1. rock-salt VC (space group Fm-3m): GFN1-xTB (tight binding) longitudinal acoustic velocity (polycrystalline average) 7.859 km s⁻¹, transverse elastic wave velocity in the polycrystal 4.398 km s⁻¹, elastic-constant Debye temperature T<sub>D</sub> 707.0 K
2. ordered Si<sub>0.5</sub>Ge<sub>0.5</sub> (space group P3m1, trigonal), +2.4% axial strain in the [11-20] direction: PBEsol lattice parameter a 3.927 Å, c-axis lattice parameter 12.81 Å, density 3.851 g/cm^3, mean nearest-neighbour distance 2.387 Å, shortest Ge–neighbor distance in the first coordination shell 2.403 Å, longest Ge bond length in the first coordination shell 2.473 Å
3. Mo<sub>3</sub>Se<sub>5</sub>S, 2D slab, strained -0.75% along both in-plane axes: GFN1-xTB (tight binding) E(ε) − E(0) 1.092 meV/atom, average in-plane stress σ<sub>2D</sub> (+ tensile, − compressive) -0.738 N/m
4. CuAu-ordered Ga2PAs (space group P-4m2), +1% uniaxial strain along [001]: PBEsol lowest zone-centre optic mode frequency (negative when imaginary) 85.43 cm-1
5. CrScSr<sub>2</sub>O<sub>5</sub> (space group Ima2, orthorhombic): PBE+U total magnetic moment per atom 0.33 Bohr magnetons per atom
6. VTaO<sub>5</sub> (space group I4mm, tetragonal): PBEsol cell volume per atom 16.8 Å^3/atom [measured: VTaO5 (Pnma): volume = 16.19 Å³/atom (diffraction)]
7. CrSeTe (space group P3m1, trigonal), sheared by +2.25% between the [0001] and [11-20] axes: PBEsol total magnetic moment per atom 0.78 Bohr magnetons per atom
8. HfSiO<sub>4</sub> (space group Cmmm, orthorhombic): PBE lattice parameter a 6.377 Å, cell parameter along the b axis 6.579 Å, c-axis lattice parameter 2.980 Å, density 7.186 g/cm^3, mean nearest-neighbour distance 1.863 Å, shortest Hf–neighbor distance in the first coordination shell 2.052 Å [measured: HfSiO4 (hafnon, I41/amd): density = 6.976 g/cm³ (X-ray)]
9. Hf2CoNiSi2 (space group R3m): PBEsol cell volume per atom 15.6 Å^3/atom
10. ordered Si<sub>0.5</sub>Sn<sub>0.5</sub> (space group Amm2, orthorhombic): GFN1-xTB (tight binding) cell volume per atom 26.0 Å^3/atom
11. PbSe, 2D slab, +0.5% in-plane uniaxial strain perpendicular to the shortest lattice vector: PET-OMat-S (machine-learned potential) lowest zone-centre optic mode frequency (negative when imaginary) 25.19 cm-1
12. 4H-SiC, input structure in space group P63mc: SevenNet-0 (machine-learned potential) relative energy vs. the R3m polymorph 1.32 meV/atom
13. H<sub>2</sub>ZrTeO<sub>6</sub> (space group R-3, rhombohedral): PBE CBM effective mass 1.07 m_0
14. InCuTe<sub>2</sub> (space group C2/m, monoclinic), biaxial ε<sub>∥</sub> = +0.5%, (100) plane: PBE+D4 near-Fermi-level density of states (DOS, window half-width ≈ 0.2 eV) 0.637 states/eV per atom, Fermi velocity averaged over the Fermi surface 6.030 10⁵ m/s, E(ε) − E(0) 0.305 meV/atom, average in-plane normal stress (+ tensile, − compressive) 0.404 GPa
15. ordered In<sub>0.5</sub>Sc<sub>0.5</sub>N (space group P3m1, trigonal): PBEsol polycrystalline shear modulus in the Voigt-Reuss-Hill approximation 46.82 GPa, Young's modulus E in the Hill approximation 126.3 GPa, c<sub>11</sub> 224.4 GPa, c<sub>12</sub> 124.1 GPa, c<sub>13</sub> 106.7 GPa
16. rutile (TiO<sub>2</sub>), +2% axial strain in the [001] direction: r²SCAN E(ε) − E(0) 4.892 meV/atom, σ (uniaxial, tension positive) 7.619 GPa
17. ordered In<sub>0.4</sub>Ga<sub>0.6</sub>Sb (space group R3m, rhombohedral): PBEsol near-Fermi-level density of states (DOS, window half-width ≈ 0.2 eV) 0.035 states/eV per atom
18. Y3ErNi4Sb4 (space group P-43m): SCAN total magnetic moment per atom 0.25 Bohr magnetons per atom
19. MnNa<sub>5</sub>O<sub>4</sub> (space group Pmn2<sub>1</sub>, orthorhombic), ferromagnetic order: PBE cell volume per atom 13.9 Å^3/atom
20. WSSe, sheet: PBEsol lattice parameter a 3.208 Å, mean nearest-neighbour distance 2.443 Å, thickness between the outermost atoms 3.243 Å, shortest Se–neighbor distance in the first coordination shell 2.520 Å, longest Se bond length in the first coordination shell 2.520 Å
21. PtCo<sub>3</sub>GeSi<sub>3</sub> (space group R3, rhombohedral): MACE-MPA-0 (machine-learned potential) heat of formation -0.43 eV per atom
22. LaRu4P12 (space group Im-3), -2.4% biaxial strain in the (111) plane: r²SCAN near-Fermi-level density of states (DOS, window half-width ≈ 0.4 eV) 0.188 states/eV per atom, E(ε) − E(0) 21.37 meV/atom, average in-plane normal stress (+ tensile, − compressive) -9.502 GPa
23. Ni<sub>3</sub>Rb<sub>2</sub>S<sub>4</sub> (space group Fmmm, orthorhombic), -1.5% axial strain in the [010] direction: PBEsol (remark: doubtful) low-frequency dielectric constant 10.1
24. alpha-LiIO<sub>3</sub>: PBE lowest zone-centre optic mode frequency (negative when imaginary) 81.66 cm-1, ⟨ε<sub>∞</sub>⟩ 3.639, n<sub>avg</sub> (long-wavelength limit, mean over directions) 1.908, optical anisotropy Δn (n<sub>e</sub> − n<sub>o</sub>) -0.142 [measured: electronic permittivity = 3.06 (along c, measured optical dielectric tensor), refractive index = 1.883 (hexagonal, at 633 nm), size of the birefringence = 0.1406 (α, single crystal, at 1060 nm)]
25. TaWSe2Te2 (space group P-6m2), -2% uniaxial strain along [1-100]: rev-vdW-DF2 mean strain normal to the load axis 0.453 %
26. In<sub>7</sub>P<sub>6</sub>As (space group R3m, rhombohedral), biaxial ε<sub>∥</sub> = +0.8%, (0001) plane: PBEsol (remark: doubtful: the gap is so narrow that the bands may be inverted) CBM effective mass 0.03 m_0
27. marcasite-type RuSb2 (space group Pnnm), +1.2% biaxial strain in the (001) plane: PET-MAD-S 1.6+D3(BJ) (machine-learned potential) lowest zone-centre optic mode frequency (negative when imaginary) 90.80 cm-1
28. Ga<sub>4</sub>Mn (space group Im-3m, cubic), biaxial ε<sub>∥</sub> = +2.4%, (001) plane: r²SCAN cell volume per atom 17.9 Å^3/atom
29. CuCdO<sub>2</sub> (space group P3m1, trigonal): LDA heat of formation -0.80 eV per atom
30. CuMg<sub>4</sub>S<sub>5</sub> (space group I4/mmm, tetragonal): SevenNet-0 (machine-learned potential) cell volume per atom 17.2 Å^3/atom
31. Zn<sub>3</sub>Mn (space group P4/mmm, tetragonal), biaxial ε<sub>∥</sub> = +0.75%, (100) plane: revPBE total magnetic moment per atom 0.00 Bohr magnetons per atom
32. SnHfSi<sub>2</sub>O<sub>8</sub> (space group Cmmm, orthorhombic): PBE0@PBE calculated band gap 5.47 eV